When VS2 [P63mc] is calculated with BEEF-vdW (remark: doubtful: it relaxed to a cell whose proportions differ from the given one's by over 8%), the volume is 18.9 Å³/atom.

We ran r2SCAN+D3(BJ) on AlGa4YAs6 [P3m1] and found that its volume is 24.1 Å³/atom.

When ZnBe3Te4 [P-43m] is calculated with SCAN0, the volume is 23.6 Å³/atom.

We ran GGA-PBEsol on ordered Ba2Al0.5Ga0.5Te4 [Pm] and found that its volume is 35.2 Å³/atom.

We ran MACE-MPA-0 (machine-learned potential) on V2AuCuO6 [R3] and found that its volume is 12.3 Å³/atom.

When PtRhMoTa [Pmmm] is calculated with r2SCAN+rVV10, the volume is 15.3 Å³/atom.

We ran PET-MAD-S 1.6 (machine-learned potential) on RhTiLiGe [F-43m] and found that its volume is 13.7 Å³/atom.

When Au2RuY3 [P4/mmm] is calculated with r²SCAN, the volume is 21.8 Å³/atom.

We ran GGA-PBEsol on AlIn2N3 [P-3m1] and found that its volume is 11.1 Å³/atom.

We ran OFR2 on Mo2Si3C5 [R3m] and found that its volume is 11.3 Å³/atom.

When Sb2S2Se [R-3m] (P = 1 GPa) is calculated with LDA, the volume is 23.2 Å³/atom.

We ran HSE on Cd3Se2Te [Imm2] and found that its volume is 31.0 Å³/atom.

When chalcopyrite CuBS2 is calculated with LDA, the volume is 13.5 Å³/atom.

When ordered TaGe0.75Sn0.25 [R3m] is calculated with GGA-PBEsol, the volume is 19.0 Å³/atom.

When NbSe2 [P42/mnm] (at 2.5 GPa) is calculated with HSE, the volume is 22.5 Å³/atom. Experiment gives NbSe2 (P-6m2) at ambient pressure a volume of 22.24 Å³/atom (diffraction).

We ran SG4 on CuMo3 [Immm] and found that its volume is 14.6 Å³/atom.

We ran HSE on AuSn2Sb [R3m] and found that its volume is 26.3 Å³/atom.

When ordered CGe0.5Si2.5 [Pmm2] is calculated with PET-OMat-S (machine-learned potential), the volume is 15.4 Å³/atom.

When ordered Zn0.5Cd0.25Hg0.25S0.75Se0.25 [Amm2] (biaxial ε_∥ = +0.75%, (100) plane) is calculated with r²SCAN, the volume is 23.4 Å³/atom.

We ran GGA-PBEsol on Hg4STe3 [P3m1] and found that its volume is 32.1 Å³/atom.

We ran PET-OMAD-S (machine-learned potential) on RuOsSe4 [P21/c] and found that its volume is 17.3 Å³/atom.

We ran r2SCAN+D3(BJ) on In4Se3S [R3m] (at 1.5 GPa) and found that its volume is 27.4 Å³/atom.

We ran r2SCAN-L on Ag3RhHf2 [P4mm] and found that its volume is 18.0 Å³/atom.

We ran r2SCAN+D3(BJ) on Mg8Cu2AlZn [P422] (-1% uniaxial strain along [001]) and found that its volume is 18.3 Å³/atom.

We ran HSE on Cu4SrP2 [R-3m] and found that its volume is 16.0 Å³/atom.

When Zr2Bi [I4/mmm] is calculated with GGA-PBEsol, the volume is 23.1 Å³/atom.

We ran r²SCAN on zincblende CoN and found that its volume is 9.4 Å³/atom.

When Ti2Ge2O7 [C2/m] is calculated with GGA-PBEsol, the volume is 11.8 Å³/atom.

When PbNiCu2O4 [P2/m] is calculated with GGA-PBEsol (remark: not the ground state), the volume is 12.9 Å³/atom.

When Li2Hg2PSb [R3m] (-1% uniaxial strain along [1-100]) is calculated with PET-MAD-S 1.6 (machine-learned potential), the volume is 22.0 Å³/atom.

When ZnZr3C [Pm-3m] is calculated with r²SCAN, the volume is 18.3 Å³/atom.

We ran LDA on IrAg2CuAl4 [P3m1] and found that its volume is 15.2 Å³/atom.